| Crystal | Symmetry | measured | Functional | Result |
|---|---|---|---|---|
| Mg2Pd6B | Fm-3m | - | r2SCAN | ΔHf -0.6 eV/atom |
| Pt5Nb11 | I-42m | - | r2SCAN | crystallographic density Dx 12.14 g cm⁻³; formation energy with respect to competing phases 26 meV per atom; atomization energy per atom 6.69 eV/atom; density of states at the Fermi level 1.06 per eV per atom |
| zinc-blende LiCl | - | LiCl (Fm-3m): volume = 17.00 Å³/atom (diffraction) | r2SCAN | volume 20 A^3/atom |
| BiOAt | P4/nmm | - | DD-r2SCANH with spin-orbit coupling | calculated Eg 0.9 eV |